Calculated properties

With PBEsol, we obtain for CdMg7O8 in P3m1 a calculated energy gap of 1.2 eV.
With HSE06, we obtain for Ni2AgS4 in P2/m (-2.4% biaxial strain in the (001) plane) a calculated energy gap of 0.0 eV.
Calculations on RbLiRhF6 in P312 with PBEsol yield a calculated energy gap of 0.0 eV.
With v2-sregTM, we obtain for MoPtSe2Te2 in P-3m1 (on the lattice of HfPtSe2Te2) a calculated energy gap of 0.0 eV.
Calculations on W2GeSn3 in Cm (+2.25% shear strain between [010] and [001]) with rev-vdW-DF2 yield a calculated energy gap of 0.0 eV.
With DD-PBE0, we obtain for Pb3Sb2O8 in C2/m (+3% biaxial strain in the (001) plane) a calculated energy gap of 3.1 eV.
Calculations on Hf3ZrSe3Te5 in P3m1 (at 4 GPa) with LDA yield a calculated energy gap of 0.0 eV.
Calculations on SnTe2 in R-3m with TM yield a calculated energy gap of 0.0 eV.
With r²SCAN, we obtain for RuRh2Al3 in P4/mmm a calculated energy gap of 0.0 eV.
Calculations on Mn3P in Cmcm (-1.6% uniaxial strain along [010]) with PBEsol yield a calculated energy gap of 0.0 eV. Experimentally, unstrained Mn3P (I-4) has a band gap of 0 eV (a metal, no gap).
Calculations on Ru5Pt4 in I4/mmm (+3% uniaxial strain along [110]) with r²SCAN yield a calculated energy gap of 0.0 eV.
With HSE03, we obtain for Ca3SiO in Imma (-4.5% biaxial strain in the (010) plane, other dimensions held) a calculated energy gap of 0.0 eV. In experiments on unstrained Ca3SiO (Imma), the band gap is 0.87 eV (powder, diffuse reflectance).
With evGW@r2SCAN, we obtain for Mg2SnSiN4 in I-4 (-4.5% biaxial strain in the (001) plane) a calculated energy gap of 4.2 eV.
Calculations on hexagonal SrNiO3 in P63/mmc (at 6 GPa) with evGW@r2SCAN yield a calculated energy gap of 4.0 eV.
With r2SCAN+SOC, we obtain for C4H7I2NTe2 in Cc a calculated energy gap of 2.1 eV.
With PBEsol, we obtain for Ti4SnC2Se in P-6m2 a calculated energy gap of 0.0 eV.
Calculations on K3TaSeTe3 in R3m with PBEsol yield a calculated energy gap of 1.2 eV.
With DSH, we obtain for MgCd2HgTe4 in P3m1 (P3m1 order with 40% unlike pairs) a calculated energy gap of 1.2 eV.
Calculations on W5VN6 in P3m1 with HSE06 yield a calculated energy gap of 0.0 eV.
Calculations on SiGe in P3m1 with evGW0@PBEsol yield a calculated energy gap of 1.1 eV. In experiments on Si0.5Ge0.5 (alloy, amorphous), the optical gap is 1.43 eV (film, hydrogenated a-Si,Ge:H, about 50 at.% Ge, magnetron sputtered, Tauc plot).
Calculations on La3AuN3 in P4/mmm (+2.25% uniaxial strain along [100]) with HSE03+SOC yield a calculated energy gap of 0.0 eV.
With HSE12s, we obtain for Mo3Hf2Ta3C8 in P2/m a calculated energy gap of 0.0 eV.
Calculations on C7BrF4N in Pna21 (at 2 GPa) with revM11 yield a calculated energy gap of 9.2 eV.
With HSE06, we obtain for Rb3SbO4 in Imm2 (on the lattice of Cs3SbO4) a calculated energy gap of 3.9 eV.